Simulation summary

1. VNbTi2O8F2 (Cm): HSE12s calculated band gap 4.1 eV
2. Ni3Ir4V (I4/mmm): DFT (r2SCAN) average volume per atom 13 Å³/atom
3. Ga5NPAs3 (Cm): DFT (PBEsol) min. optical phonon freq. at Γ (imag. as negative) 65.66 1/cm
4. AuCl3 (P21/c), +2.25% equibiaxial strain in (001): r2SCAN+D3(BJ) lattice parameter a 6.621 Å, c-axis length 6.239 Å, volumetric mass density 4.763 g/cm^3, average distance from each atom to its closest neighbor 2.283 Å, shortest Cl–neighbor distance in the first coordination shell 2.257 Å, distance from Cl to its farthest first-shell neighbor 2.356 Å [observed: AuCl3 (P21/c): a = 6.57, b = 11.04, c = 6.44 Å (X-ray cell quoted from Acta Cryst. 11, on the paper's own axes); unstrained AuCl3 (P21/c): density = 4.7 g/cm³]